Computed values

compound & space group & system & method & remark & result & expt. \\
\hline
SrPbTi$_2$O$_6$ & I4mm & - & DFT-PBE & - & Voigt–Reuss–Hill shear modulus 42.56 GPa; Hill Young's modulus E$_H$ 106.8 GPa; elastic stiffness c11 271.8 GPa; elastic stiffness c12 72.17 GPa; elastic stiffness c13 69.25 GPa & - \\
SnGeSi$_2$O$_8$ & C2/m & - & SevenNet-0 (machine-learned potential) & - & Voigt–Reuss–Hill shear modulus 132.6 GPa; Hill Young's modulus E$_H$ 335.9 GPa; Poisson's ratio (Voigt–Reuss–Hill average) 0.267; longitudinal acoustic velocity (polycrystalline average) 8.744 km/s; transverse elastic wave velocity in the polycrystal 4.931 km/s; Debye temperature from elastic wave velocities 770.3 K & - \\
LiZr2NiIn & Cmmm & - & DFT-PBE & - & Debye temperature from elastic wave velocities 300.2 K & - \\
Pb$_8$S$_6$SeTe & R$\bar{3}$m & - & WC & doubtful & m$_e$* 0.13 m_0 & - \\
MnInAl & Fmmm & -0.8% biaxial strain in the (010) plane & DFT-PBEsol & - & lattice parameter a 5.487 angstrom; b 8.435 angstrom; lattice parameter c 9.072 angstrom; crystal density 6.225 g/cm³; ⟨d$_{NN}$⟩ 2.565 angstrom; distance from indium to the closest atom in its first coordination shell 2.659 angstrom & - \\
PAsO4 & Pnma & -2.4% biaxial strain in the (001) plane & PBE+D3(BJ) & - & lattice parameter a 8.175 angstrom; b 4.941 angstrom; lattice parameter c 7.568 angstrom; crystal density 3.692 g/cm³; ⟨d$_{NN}$⟩ 1.592 angstrom; distance from arsenic to the closest atom in its first coordination shell 1.833 angstrom & PAsO4 (Pnma): a = 8.431, b = 5.023, c = 7.204 Å (diffraction, on the paper's own axes) \\
GdYO$_3$ & P3m1 & - & DFT-PBE & - & crystal density 6.922 g/cm³; ⟨d$_{NN}$⟩ 2.302 angstrom; lattice parameter a 3.707 angstrom; lattice parameter c 5.931 angstrom; ⟨d$_{NN}$⟩ (Gd site, 7-fold coordination) 2.415 angstrom & - \\
Mo$_2$MnB$_2$ & P4/mbm & - & MACE-MPA-0 (machine-learned potential) & not the ground state & E$_f$ -0.45 eV atom⁻¹ & - \\
HfSnO$_4$ & P$\bar{3}$m1 & (0001) in-plane biaxial strain of -1% & PBE+D3(BJ) & - & strain energy per atom 3.751 meV/atom; avg. in-plane stress (+ = tension) -4.170 GPa & - \\
ZrTaAlC & P$\bar{6}$m2 & - & MACE-MPA-0 (machine-learned potential) & - & transverse elastic wave velocity in the polycrystal 3.286 km/s; Debye temperature from elastic wave velocities 434.2 K & - \\
Au$_2$PdAg & F$\bar{4}$3m & - & DFT-r2SCAN & doubtful: the cell is unstable against strain in DFT & elastic stiffness c11 130.5 GPa; elastic stiffness c12 150.9 GPa; elastic stiffness c44 77.33 GPa & - \\
Cd$_5$HgSe$_5$Te & P3m1 & - & DFT-HSE06 & - & computed band gap 0.60 eV & - \\
IrNi$_2$Cu & I4/mmm & - & MACE-MPA-0 (machine-learned potential) & - & atomic volume 12.2 Å3/atom & - \\
wurtzite CdTe & P63mc & - & SevenNet-0+D3(BJ) (machine-learned potential) & - & E$_f$ -0.36 eV atom⁻¹ & CdTe (zincblende, F-43m): formation enthalpy = -22.1 kcal/mol, or -0.479 eV/atom \\
BaPtCd & P$\bar{6}$m2 & - & DFT-PBEsol & - & crystal density 8.850 g/cm³; ⟨d$_{NN}$⟩ 2.963 angstrom; lattice parameter a 4.682 angstrom; ⟨d$_{NN}$⟩ (Cd site, 3-fold coordination) 2.703 angstrom & - \\
ZrTi$_3$O$_8$ & P$\bar{4}$m2 & ε_[110] = -1.5%, uniaxial & DFT-PBEsol & - & lattice parameter a 3.814 angstrom; lattice parameter c 9.920 angstrom; crystal density 4.176 g/cm³; ⟨d$_{NN}$⟩ 1.959 angstrom; distance from zirconium to the closest atom in its first coordination shell 2.006 angstrom; distance from Zr to its farthest first-shell neighbor 2.198 angstrom & - \\
NbVMo$_2$S$_8$ & P$\bar{6}$m2 & - & DFT (LDA) & doubtful: it includes the strain energy of another functional's geometry & E$_f$ -1.07 eV atom⁻¹ & - \\
hexagonal LaBr$_3$ & - & - & DFT-PBE & - & lowest Γ-point phonon frequency excluding acoustic modes (imaginary reported as negative) 65.73 cm-1; one-third of the trace of the high-frequency dielectric tensor 4.396; n$_∞$ (orientational average) 2.097; signed birefringence (n$_ε$ − n$_ω$) 0.111 & LaBr3 (P63/m): refractive index = 2.05 (Ce-doped) \\
HgZnS$_2$ & P3m1 & ε_[11$\bar{2}$0] = -3%, uniaxial & HSE06@PBE & - & computed band gap 1.36 eV & - \\
ZrSiC$_2$ & P3m1 & (0001) in-plane biaxial strain of +1.6% & HSE06@PBE & - & computed band gap 1.69 eV & - \\
antifluorite PtK2Cl6 & - & - & HSE06@PBE & - & computed band gap 3.15 eV & - \\
W$_3$MoS$_8$ & P$\bar{6}$m2 & (0001) in-plane biaxial strain of -1.5% & DFT (LDA) & - & atomic volume 16.5 Å3/atom & - \\
Mg$_3$Zn$_4$O$_7$ & Imm2 & - & DFT-PBEsol & - & distance from Mg to its farthest first-shell neighbor 1.975 angstrom & - \\
β-SnSe & - & (010) in-plane biaxial strain of -1% & rev-vdW-DF2 & without LO-TO splitting & highest-frequency Γ mode without LO–TO splitting 156 cm-1 & - \\
CaZnO2 & R3m & R3m order with 38% unlike pairs & DFT-r2SCAN & - & atomic volume 11.6 Å3/atom & - \\
VS$_2$ & - & sheet & DFT-PBE & - & total magnetic moment per atom 0.32 μ_B/atom & - \\
Pb5SeTe4 & R-3m & - & MACE-MPA-0 (machine-learned potential) & - & atomic volume 34.3 Å3/atom & - \\
PtMnSb & I-4m2 & - & PBE+SOC & not the ground state & electronic density of states near the Fermi level (within about 0.4 eV) 0.492 states/eV per atom; largest atomic spin magnetic moment 3.879 μB & PtMnSb (F-43m): ordered moment = 4.02 μB (for Mn, XMCD sum rules) \\
NaBaZrBiO$_6$ & F$\bar{4}$3m & (001) in-plane biaxial strain of -1.2% & DFT-PBE & doubtful & m$_e$* 0.34 m_0 & - \\
NaSn$_2$As$_2$ & R$\bar{3}$m & (0001) in-plane biaxial strain of -0.75% & PET-OMAD-S (machine-learned potential) & - & atomic volume 25.3 Å3/atom & unstrained NaSn2As2 (R-3m): volume = 25.55 Å³/atom (diffraction) \\
Mg$_2$Cd$_4$S$_3$Se$_3$ & P3m1 & under 6 GPa pressure & DFT-PBEsol & - & harmonic mean of the directional hole effective masses 0.384 m_0 & - \\
Mg$_5$ZnO$_6$ & P31m & under 20 GPa pressure & DFT-PBEsol & - & lowest Γ-point phonon frequency excluding acoustic modes (imaginary reported as negative) 145.7 cm-1; one-third of the trace of the high-frequency dielectric tensor 3.142; n$_∞$ (orientational average) 1.773; signed birefringence (n$_ε$ − n$_ω$) 0.025 & - \\